First-principles data

Crystal, Space group, Functional, Result, measured
alpha-MgSO4, -, r2SCAN+rVV10, incompressibility 81 GPa, bulk modulus 64.11 GPa (neutron powder diffraction to 6.4 GPa at room temperature)
BiUTaO6, P-1, r²SCAN, density 9.88 g/cm3; energy relative to the most stable decomposition products 64 meV/atom; crystal binding energy relative to isolated atoms 6.43 eV atom⁻¹, -